{"formula": "braunite Mn7SiO12", "expt.": "volume 10.33 Å³/atom (diffraction)", "xc": "r²SCAN", "V/N [Å3/atom]": 10.4}
{"formula": "Si-I", "case": "geometry optimized at the r²SCAN+rVV10 level", "expt.": "refractive index 3.44 (diamond, at 2500 nm)", "xc": "r²SCAN", "remark": "of the electrons alone, at long wavelengths", "refractive index": 3.42, "optical birefringence": 0.000}
{"formula": "Heusler AlHfNi2", "xc": "r²SCAN+rVV10", "V/N [Å3/atom]": 13.7}
{"formula": "marcasite FeTe2", "expt.": "band gap 0.92 eV (thermal gap)", "xc": "HSE06+D3", "calculated bandgap [eV]": 1.25}
{"formula": "PdMn", "sg": "Pm-3m", "xc": "LDA", "remark": "in its own antiferromagnetic order", "total magnetic moment per atom [μB per atom]": 0.00}
{"formula": "TiBe12", "sg": "I4/mmm", "expt.": "a = 7.36, c = 4.195 Å (ThMn12 type)", "xc": "RPBE", "a-axis lattice constant [Å]": 7.382, "lattice parameter c [Å]": 4.192}
{"formula": "α-Tl", "expt.": "volume 28.57 Å³/atom (297 K, diffraction)", "xc": "GGA-PBEsol", "V/N [Å3/atom]": 28.6}
{"formula": "β-pyrochlore Os2CsO6", "xc": "revPBE+D3", "m_spin(Os) [Bohr magnetons]": 0.00}
{"formula": "C", "sg": "Fd-3m", "expt.": "electronic permittivity 5.5 (diamond, table mostly at 300 K)", "xc": "GGA-PBE", "optical permittivity ε_opt": 5.85}
{"formula": "PtSe2", "sg": "P-3m1", "xc": "vdW-DF2", "remark": "without LO-TO splitting", "ω_max(Γ) [cm^-1]": 199}
{"formula": "tetragonal VNdO4", "expt.": "highest zone-centre phonon 871 cm⁻¹ (Raman)", "xc": "GGA-PBE", "remark": "without LO-TO splitting", "ω_max(Γ) [cm^-1]": 862}
{"formula": "CrSmO3", "sg": "Pnma", "xc": "GGA-PBEsol", "longitudinal velocity of sound [km/s]": 6.56, "transverse sound velocity [km/s]": 3.51, "θ_D [K]": 522}
{"formula": "YB6", "sg": "Pm-3m", "expt.": "a = 4.08 Å (CaB6 type)", "xc": "GGA-PBE", "a-axis lattice constant [Å]": 4.098}
{"formula": "Sn2P2Se6", "sg": "P21/c", "xc": "GGA-PBEsol", "formation enthalpy [eV per atom]": -0.25}
{"formula": "RbTi2(PO4)3", "sg": "R-3c", "xc": "HSE06+D3", "formation enthalpy [eV per atom]": -2.72}
{"formula": "rock-salt MnO", "sg": "Fm-3m", "expt.": "zone-centre TO phonon 270 cm⁻¹ (reflectance)", "xc": "BEEF-vdW", "Γ-point TO mode frequency [cm^-1]": 178}
{"formula": "antifluorite Be2B", "sg": "Fm-3m", "xc": "HSEsol", "stiffness matrix element C33 [GPa]": 260, "stiffness matrix element C44 [GPa]": 136, "stiffness matrix element C66 [GPa]": 136}
{"formula": "Dy2O3", "sg": "Ia-3", "case": "on the r2SCAN structure", "expt.": "band gap 4.9 eV", "xc": "DD-RSH-CAM", "remark": "4f levels left out", "calculated minimum direct band gap [eV]": 6.92}
{"formula": "rock-salt PbTe", "sg": "Fm-3m", "expt.": "C44 13.43 GPa (single crystal, 303.2 K)", "xc": "OFR2", "stiffness matrix element C33 [GPa]": 124, "stiffness matrix element C44 [GPa]": 15.2, "stiffness matrix element C66 [GPa]": 15.2}
{"formula": "fluorite-type In2Au", "expt.": "formation enthalpy -18 kcal/mol, or -0.26 eV/atom (298.15 K)", "xc": "revTPSS", "formation enthalpy [eV per atom]": -0.18}
{"formula": "SnNiHf half-Heusler", "expt.": "volume 18.77 Å³/atom (diffraction)", "xc": "RPBE", "V/N [Å3/atom]": 19.6}
{"formula": "ZnIn2Te4", "sg": "I-4", "expt.": "smallest direct gap 1.87 eV (reflectivity)", "xc": "optB88-vdW", "calculated minimum direct band gap [eV]": 0.74}
{"formula": "IrHo", "sg": "Pm-3m", "expt.": "volume 19.36 Å³/atom (diffraction)", "xc": "rVV10", "V/N [Å3/atom]": 20.4}
{"formula": "L12 Pt3Sc", "expt.": "formation enthalpy -380 kJ/mol", "xc": "PET-MAD (a learned potential that was trained on r²SCAN), at its own relaxed structure and not DFT's", "formation enthalpy [eV per atom]": -1.12}